At the r2SCAN level, double perovskite cesium sodium yttrium fluoride shows a volume of 18.3 Å³ per atom.
At the r²SCAN+rVV10 level, Pd (space group R-3m) shows a volume of 14.8 Å³ per atom. In experiments on Pd (Fm-3m), the volume is 14.75 Å³/atom (diffraction).
According to SevenNet-0 (machine-learned potential), CdZn2In2O6 (space group R3m) has a volume of 14.0 Å³ per atom.
According to PET-OMat-S (machine-learned potential), strontium sulphate (space group I4_1/amd) has a volume of 14.5 Å³ per atom. When SrSO4 (Pnma) is measured, the volume is 12.79 Å³/atom (diffraction).
At the HSE06 level, Pd3Pt5 (space group Amm2) shows a volume of 15.1 Å³ per atom.
At the PBEsol level, YRhC2 (space group Amm2) (+2% uniaxial strain along [010]) shows a volume of 13.0 Å³ per atom.
According to r²SCAN+rVV10, Ti4NiAg (space group Cmmm) has a volume of 15.7 Å³ per atom.
At the SevenNet-l3i5+D3(BJ) (machine-learned potential) level, MgY2SiO6 (space group R-3) shows a volume of 10.4 Å³ per atom.
At the r2SCAN level, HfPd2 (space group Fmmm) shows a volume of 16.8 Å³ per atom.
At the r2SCAN level, BaZrSiO5 (space group C2/c) shows a volume of 14.4 Å³ per atom.
At the PBEsol level, In3Ga4PAs6 (space group Cm) shows a volume of 24.5 Å³ per atom.
At the PBEsol level, NaBeP (space group P-6m2) shows a volume of 17.2 Å³ per atom.
According to r2SCAN, Zr2VMoGa2 (space group P-4m2) has a volume of 17.4 Å³ per atom.
According to PBEsol, BaLaNb2O6 (space group P4/mmm) has a volume of 13.3 Å³ per atom.
According to PET-OMAD-S (machine-learned potential), V2Ag3Zn (space group P4/mmm) (remark: not the ground state) has a volume of 14.9 Å³ per atom.
According to r2SCAN, MgPt2Al (space group I4/mmm) has a volume of 14.8 Å³ per atom.
According to PET-MAD-S 1.6 (machine-learned potential), Mg2CdZnTe2Se2 (space group Pmm2) has a volume of 29.2 Å³ per atom.
At the BLYP level, Co2NbSi2 (space group Fmmm) shows a volume of 13.4 Å³ per atom.
At the PBEsol+D3 level, InGaP2 (space group Cmmm) shows a volume of 23.8 Å³ per atom.
According to r2SCAN, Al4NPAs2 (space group P-42m) (-2% biaxial strain parallel to (001)) has a volume of 18.0 Å³ per atom.
At the HSE06 level, TaWMoP3 (space group R3) shows a volume of 14.6 Å³ per atom.
According to optB88-vdW, Zn3SeC3 (space group P-6m2) has a volume of 13.6 Å³ per atom.
According to HISS, Ti3Ag (space group Pm-3n) has a volume of 16.6 Å³ per atom. In experiments on Ti3Ag (P4/mmm), the volume is 17.31 Å³/atom (diffraction).
According to SCAN+rVV10, TlCdRhCl6 (space group P312) (+1% biaxial strain parallel to (10-10)) has a volume of 27.7 Å³ per atom.
According to optB88-vdW, C5H3ClN2O2 (space group P1) (at a pressure of 2 GPa) has a volume of 10.0 Å³ per atom. Experiment gives C5H3ClN2O2 (P1) at ambient pressure a volume of 11.50 Å³/atom (100 K, diffraction).
According to r2SCAN, RbKAg2Se2 (space group P4mm) has a volume of 27.3 Å³ per atom.
According to PBEsol, Cu2ZnIn2Se4S (space group Cm) has a volume of 23.0 Å³ per atom.
According to MS2, zinc-blende GaAs (space group F-43m) (+1.2% uniaxial strain along [111]) has a volume of 23.1 Å³ per atom. As measured, unstrained GaAs (F-43m) has a volume of 22.59 Å³/atom (diffraction).
At the r²SCAN+SOC level, Ti2In (space group Cmcm) shows a volume of 18.4 Å³ per atom.
At the PBEsol level, AlGa2P2Sb (space group Cm) (+1% biaxial strain parallel to (100)) shows a volume of 23.1 Å³ per atom.
At the LAK level, MgHgO2 (space group R-3m) (at 4 GPa) shows a volume of 13.3 Å³ per atom.
At the PET-MAD-S 1.6 (machine-learned potential) level, SrMg2InGa (space group Fmm2) shows a volume of 26.1 Å³ per atom.